First-principles data

Within DFT-PBEsol, rhombohedral CoPtSi2Ge2 (R-3m, No. 166) is found to have a density ρ of 8.335 g/cm³, a mean distance to the closest neighbouring atom of 2.369 Å, a unit cell dimension a of 3.921 Å, a cell parameter along the c axis of 20.45 Å and an average distance from the Pt site to its 8 nearest neighbors of 2.559 Å.
Within DFT-PBEsol, Cr3Si-type Nb3Pt (at 8 GPa) is found to have a unit cell dimension a of 5.070 Å, a density ρ of 12.07 g/cm³, a mean distance to the closest neighbouring atom of 2.610 Å, a minimum first-shell coordination distance d_min of Pt of 2.834 Å, a d_max from Pt to its first coordination shell of 2.834 Å and a ΔV/V0 of -3.277 %. As measured, Nb3Pt (Pm-3n) at ambient pressure has a = 5.139 Å (diffraction) and a density of 11.5 g/cm³.
tetragonal PbSiGe2 (P-4m2, No. 115) (-0.5% biaxial strain in the (001) plane) was studied in DFT-r2SCAN, where its unit cell dimension a equals 4.134 Å, its cell parameter along the c axis equals 6.043 Å, its density ρ equals 6.119 g/cm³, its mean distance to the closest neighbouring atom equals 2.508 Å, its minimum first-shell coordination distance d_min of Ge equals 2.451 Å and its d_max from Ge to its first coordination shell equals 2.679 Å.
tetragonal Fe2ZrSi2 (I4/mmm, No. 139) (+2.4% biaxial strain in the (001) plane) was studied in DFT-PBEsol, where its cell volume per atom equals 13.8 Å³ per atom.
tetragonal CdSn2ZnO4 (P4mm, No. 99) was studied in rev-vdW-DF2, where its cell volume per atom equals 17.1 Å³ per atom.
rhombohedral Cd2SSe (R-3m, No. 166) was studied in TPSS, where its cell volume per atom equals 21.9 Å³ per atom.
Within AM05, orthorhombic Co5Ni3Ge4 (Pmm2, No. 25) (remark: doubtful: it includes the strain energy of another functional's geometry) is found to have a formation enthalpy of -0.26 eV atom⁻¹.
Within PET-MAD-S 1.6 (machine-learned potential), cubic PtPdSi (F-43m, No. 216) (-3% uniaxial strain along [001]) is found to have a cell volume per atom of 15.2 Å³ per atom.
Within PET-OMAD-S (machine-learned potential), monoclinic Ge3Si7 (Cm, No. 8) (+2.4% uniaxial strain along [100]) is found to have a cell volume per atom of 21.0 Å³ per atom.
GaAlP2 (R3m) (+1% biaxial strain in the (11-20) plane) was studied in GFN1-xTB (tight binding), where its cell volume per atom equals 22.2 Å³ per atom.
MnS (P63/mmc) (at 2.5 GPa) was studied in DFT-PBEsol, where its ΔV/V0 equals -5.960 %.
hexagonal LaAuIn (P-62m, No. 189) was studied in DFT-PBEsol, where its DOS near EF (about ±0.2 eV) equals 0.476 states/eV per atom.
Within HSEsol, orthorhombic MgHgH3F (Amm2, No. 38) (at 8 GPa) is found to have a computed min. direct gap of 1.832 eV.
pyrargyrite (Ag3SbS3) (R3c) (at 2 GPa) was studied in PW91, where its me* equals 0.42 mₑ.
Within DFT-r2SCAN, tetragonal CSiO4 (I41md, No. 109) (-2.4% uniaxial strain along [110]) is found to have a me* of 0.49 mₑ.
Within DFT-PBE, monoclinic RhCu2Al (P2/m, No. 10) (on the lattice of NiCu2Al) is found to have a computed E_gap of 0.00 eV.
Within DFT-PBE, tetragonal YSc2AlN4 (I-4m2, No. 119) is found to have a me* of 0.22 mₑ.
Ru2IrCuAl4 (Pmmm) (+2.25% biaxial strain in the (100) plane, other dimensions held) was studied in DFT-PBE, where its mean distance to the closest neighbouring atom equals 2.609 Å, its minimum first-shell coordination distance d_min of Cu equals 2.637 Å and its d_max from Cu to its first coordination shell equals 3.046 Å.
Within rev-vdW-DF2, 2H-tungsten(IV) sulfide (P63/mmc, No. 194) is found to have an elastic modulus C33 of 52.42 GPa, an elastic modulus C44 of 17.51 GPa and a Voigt-Reuss-Hill Poisson ratio ν_VRH of 0.206.
stannite-type Cu2CdSnTe4 (+1.2% biaxial strain in the (001) plane) was studied in DFT-PBEsol, where its strain energy equals 1.442 meV atom⁻¹ and its mean biaxial stress (tension positive) equals 0.667 GPa.
Within mBJ, monoclinic Sn3Ge3N8 (Pm, No. 6) (remark: doubtful) is found to have a hole effective mass (harmonic mean over directions) of 2.454 mₑ.
A nanosheet of molybdenum(IV) selenide (-2% biaxial strain in its plane) was studied in Stillinger-Weber (force field), where its strain energy equals 11.19 meV atom⁻¹ and its avg. in-plane σ2D (tension > 0) equals -2.954 N/m.
Within DFT-r2SCAN, Y5GaN6 (P-6m2) is found to have a formation enthalpy of -1.52 eV atom⁻¹.
Within DFT-PBEsol, monoclinic silicon(IV) oxide (C2/c, No. 15) (-0.8% uniaxial strain along [001]) (remark: doubtful) is found to have a hole effective mass (harmonic mean over directions) of 2.895 mₑ.
trigonal AlBN2 (P3m1, No. 156) (-3% biaxial strain in the (0001) plane) was studied in PET-OMAD-S (machine-learned potential), where its lowest Γ-point phonon frequency excluding acoustic modes (imaginary reported as negative) equals 164.5 1/cm.
Within rev-vdW-DF2, hexagonal WMoSe4 (P-6m2, No. 187) (+1.6% biaxial strain in the (0001) plane, other dimensions held) is found to have a mean distance to the closest neighbouring atom of 2.554 Å, a minimum first-shell coordination distance d_min of Se of 2.551 Å and a d_max from Se to its first coordination shell of 2.557 Å.
Within PET-OMat-S (machine-learned potential), monoclinic Ba2Ni5Ge4 (C2/m, No. 12) (+1.6% biaxial strain in the (010) plane) is found to have a strain energy of 4.263 meV atom⁻¹ and a mean biaxial stress (tension positive) of 2.059 GPa.
orthorhombic Ca3SiSe (Imma, No. 74) (-1% biaxial strain in the (001) plane) was studied in DFT-r2SCAN (remark: without LO-TO splitting), where its highest phonon wavenumber at q = 0 (without LO–TO splitting) equals 288 1/cm.
Within revPBE, trigonal InAlN2 (P3m1, No. 156) is found to have a me* of 0.14 mₑ.
Within DFT-PBE, α-PbF2 (Pnma) (remark: doubtful: it includes the strain energy of another functional's geometry) is found to have a formation enthalpy of -2.38 eV atom⁻¹. Experimentally, it has a formation enthalpy of -664 kJ/mol (orthorhombic).
Within SevenNet-l3i5 (machine-learned potential), orthorhombic Mg3Cd3Mn2O8 (Pmm2, No. 25) (remark: not the ground state; without LO-TO splitting) is found to have a highest phonon wavenumber at q = 0 (without LO–TO splitting) of 500 1/cm.
Within DFT-PBE, orthorhombic CdZnTe2 (Pmn21, No. 31) is found to have a cell volume per atom of 32.7 Å³ per atom.